First-principles data

Rb2AuF (R-3m, #166) by GAM -> volume 32.8 Å³ per atom
ordered PtTeS0.25Se0.75 (Cm, #8) by rVV10 -> volume 24.0 Å³ per atom
BaTiP2S8 (P-3, #147), (0001) in-plane biaxial strain of +3% by PBEsol -> volume 22.0 Å³ per atom
cubic perovskite caesium magnesium chloride by HSE06 -> volume 26.3 Å³ per atom
CdPt5Sb (P4/mmm, #123) by r2SCAN+D3(BJ)-ATM -> volume 17.3 Å³ per atom
Co4Ti3Mn (Im-3m, #229) by r2SCAN+rVV10 -> volume 12.7 Å³ per atom
Ta3AuZn2 (P4/mmm, #123) by r²SCAN -> volume 16.2 Å³ per atom
Sc2PBi (P6_3/mmc, #194), under an applied pressure of 1 GPa by PBEsol -> volume 21.4 Å³ per atom
Ta2MnVPt4 (Cmmm, #65) by r²SCAN -> volume 15.2 Å³ per atom
GaBNAs (P-6m2) by r2SCAN+D3(BJ) -> volume 16.1 Å³ per atom
TaRu3In2 (P4/mmm, #123) by r2SCAN+SOC -> volume 16.2 Å³ per atom
Sn2SiGeSe6 (R3) by PBEsol -> volume 24.1 Å³ per atom
MgAl2O4 spinel (Fd-3m), -1.5% uniaxial strain along [111] by PBEsol -> volume 9.4 Å³ per atom; vs expt.: unstrained MgAl2O4 (Fd-3m): volume 9.87 Å³/atom (diffraction)
Ti2InO (P6_3/mmc, #194) by SG4 -> volume 14.1 Å³ per atom
Ba2ZnAl (P4/mmm) by HSE06 -> volume 35.6 Å³ per atom
ordered TlGaSe1.5Te0.5 (R3m, #160), (0001) in-plane biaxial strain of +1.6% by r2SCAN+D3(BJ)-ATM -> volume 29.9 Å³ per atom